Computed values

| Compound | Space group | System | Functional | Remark | Result | experimental value |
|---|---|---|---|---|---|---|
| Sc5In3N8 | Pmm2 | +2.4% uniaxial strain along [010] | GGA-PBE | - | strain energy per atom 4.376 meV atom⁻¹; σ<sub>uniaxial</sub> (tensile > 0) 4.793 GPa | - |
| AlGa<sub>2</sub>In<sub>2</sub>N<sub>5</sub> | I-4m2 | - | GGA-PBEsol | - | hole eff. mass (directional harmonic avg.) 0.263 mₑ | - |
| Zr3TiO8 | P-43m | - | MACE-MPA-0 (machine-learned potential) | - | mean atomic volume 11.3 A^3/atom | - |
| SnGeSi | P3m1 | -1.2% uniaxial strain along [0001] | r²SCAN | - | calculated band gap 0.00 eV | - |
| AlGaNP | Pmm2 | +2% biaxial strain in the (001) plane | r2SCAN+D3(BJ) | - | calculated band gap 0.30 eV | - |
| Al<sub>4</sub>AsPSb<sub>2</sub> | Pm | at 3 GPa | GGA-PBE | doubtful | ⟨ε<sub>∞</sub>⟩ 10.51; direction-averaged n(0) 3.242 | - |
| Ni<sub>4</sub>HgCdO<sub>8</sub> | I-4m2 | - | GGA-PBE | - | D(E) averaged from about 0.4 eV below to about 0.4 eV above E<sub>F</sub> 0.484 states/eV per atom; spin polarization P close to the Fermi level 69.67 %; largest local magnetic moment (spin contribution) 0.739 Bohr magnetons | - |
| Cs6OCl4 | R-3c | +2% biaxial strain in the (0001) plane | GGA-PBE | - | strain energy per atom 1.751 meV atom⁻¹; average in-plane normal stress (+ tensile, − compressive) 0.378 GPa | - |
| NiInF<sub>3</sub> | Pm-3m | - | r²SCAN | - | largest local magnetic moment (spin contribution) 1.740 Bohr magnetons | - |
| CSn<sub>2</sub> | Imma | - | PET-OMAD-S (machine-learned potential) | - | E<sub>f</sub> 0.59 eV atom⁻¹ | - |
| ZnMgO<sub>2</sub> | R-3m | - | r2SCAN+D3(BJ) | doubtful: it includes the strain energy of another functional's geometry | relative total energy (C2 phase taken as zero) -47.52 meV atom⁻¹ | - |
| PtO<sub>2</sub> | - | two-dimensional (2D) nanosheet | DFT-LDA | without LO-TO splitting | highest Γ-point phonon frequency 590 cm-1 | - |
| Sn<sub>2</sub>Mn<sub>5</sub>ScC<sub>2</sub> | I4/mmm | +1.5% biaxial strain in the (110) plane | MACE-MPA-0 (machine-learned potential) | - | strain energy per atom 3.681 meV atom⁻¹; average in-plane normal stress (+ tensile, − compressive) 2.876 GPa | - |
| Zr<sub>3</sub>GeO<sub>8</sub> | I-42m | +2.4% biaxial strain in the (001) plane, other dimensions held | DFT-LDA | - | strain energy per atom 22.19 meV atom⁻¹; average in-plane normal stress (+ tensile, − compressive) 13.32 GPa | - |
| HfKCsF<sub>6</sub> | P3m1 | - | HSE06@PBE | - | calculated smallest direct gap 9.550 eV | - |
| rock-salt ZrS | - | - | r²SCAN | without LO-TO splitting | highest Γ-point phonon frequency 243 cm-1 | - |
| BiKO<sub>2</sub> | R-3m | at 5 GPa | PET-MAD-S 1.6 (machine-learned potential) | - | mean atomic volume 16.4 A^3/atom | BiKO2 (C2/c) at ambient pressure: volume = 18.92 Å³/atom (diffraction) |